potassium copper sulfide (KCu₄S₃) (P4/mmm); vdW-DF-cx (remark: doubtful); density of electronic states g(E) within roughly 0.4 eV on either side of the Fermi level: 0.391 states/eV per atom
indium gallium phosphide (InGaP₂) (P3m1), (112̄0)-oriented surface, 6.1 Å thick film; HSE06@PBE; electron affinity: 4.19 eV
Ni-Mg compound NiMg (Pm3̄m), (110)-oriented surface, 12.8 Å thick film; DFT-LDA; surface energy σ: 1.30 J m-2
Hf2Zr3N5 (R-3m); PET-MAD-S 1.6 (machine-learned potential); C44: 171.1 GPa; Poisson's ratio (Voigt–Reuss–Hill average): 0.242
indium gallium arsenide (In₂GaAs₃) (Imm2), (100)-oriented surface, 6.3 Å thick film; DFT (PBEsol); electron affinity: 4.62 eV
Ga₃Al₂AsSb₄ (Imm2), (100)-oriented surface, 6.4 Å thick film; PET-OMAD-S (machine-learned potential); surface energy σ: 0.58 J m-2
H2FeSO5 (C2/c), F substituting for O (4-fold site), 1 in 20; DFT-LDA; total spin magnetic moment of the cell: 15 μB; maximum site-projected spin moment: 3.413 μB
indium(II) telluride (R3m); HSE06@PBE; calculated band gap: 0.67 eV [expt.: InTe (I4/mcm): band gap = 0.22 eV (polycrystal, optical absorption)]